Calculated properties

Within r2SCAN+rVV10, MgMoF8 (P2/c) is found to have a formation energy of -3.02 eV/atom.
The (0001) surface of CoTe2 (P-3m1) (no spin) was studied in r2SCAN, where its work function equals 5.06 eV.
Within r2SCAN+rVV10, Na4AlNH4 (R3m) is found to have a density of 1.86 g/cm³, an energy above competing phases of 47 meV/atom and a cohesive energy of 2.77 eV/atom.
In the lab, CuAl (C2/m) shows a volume of 14.03 Å³/atom (diffraction). Within r2SCAN, CuAl (No. 198) is found to have a volume of 13.3 Å³/atom.
Within r2SCAN, NaLaMgWO6 (No. 7) is found to have a density of 6.47 g/cm³, an energy above competing phases of 31 meV/atom and a cohesive energy of 6.05 eV/atom.
tellurium(VI) oxide (TeO3) (No. 227) was studied in DD-r2SCANH with spin-orbit coupling, where its excess of the least direct gap over the band gap by DD-r2SCANH equals 0.36 eV.
SrFeAsO (No. 119) was studied in r2SCAN, where its magnetic moment equals 0.00 μB/atom.
Within r2SCAN+U, Ni10Re2O17 (P-3) is found to have a shear modulus of 40 GPa and a Young's modulus of 96 GPa.
SrCu3Tc4O12 (Im-3) was studied in r2SCAN+U, where its formation energy equals -1.69 eV/atom.
La2TiWS6 (No. 2) was studied in r2SCAN+rVV10, where its magnetic moment equals 0.00 μB/atom.
Ba3YWAs5 (No. 2) was studied in r2SCAN, where its density equals 5.45 g/cm³, its energy above competing phases equals 96 meV/atom and its cohesive energy equals 4.36 eV/atom.
Within r2SCAN, Hf6Ge (C2/m) is found to have a density of 12.84 g/cm³, an energy above competing phases of 69 meV/atom, a cohesive energy of 6.25 eV/atom and a states at Fermi level of 0.62 per eV per atom.